DFT results

r²SCAN predicts that a B substitutional on Si (site 3 of 4) in triclinic O2 Si1 (space group No. 1) (1 out of 16) has a calculated largest gap near E_F of 5.703 eV and a calculated HOMO-LUMO gap of 0.562 eV. In experiments on undoped O2 Si1 (α-quartz, P3121), the band gap is 8.9 eV. HSEsol gives monoclinic B1 S3 Tl1 (space group No. 14) a calculated largest gap near E_F of 2.518 eV and a calculated HOMO-LUMO gap of 2.518 eV. PBE+D3(BJ) gives CdI2-type SnSe2 a calculated largest gap near E_F of 0.291 eV and a calculated HOMO-LUMO gap of 0.291 eV. In experiments on it, the band gap is 1.0 eV (1T layered hexagonal (trigonal), optical absorption). vdW-DF-cx gives hexagonal Mo1 Se4 W1 (space group No. 187) a calculated largest gap near E_F of 0.789 eV and a calculated HOMO-LUMO gap of 0.789 eV. As measured, Mo0.5W0.5Se2 (monolayer, P63/mmc) has an optical gap of 1.65 eV (monolayer, 12 K, photoluminescence).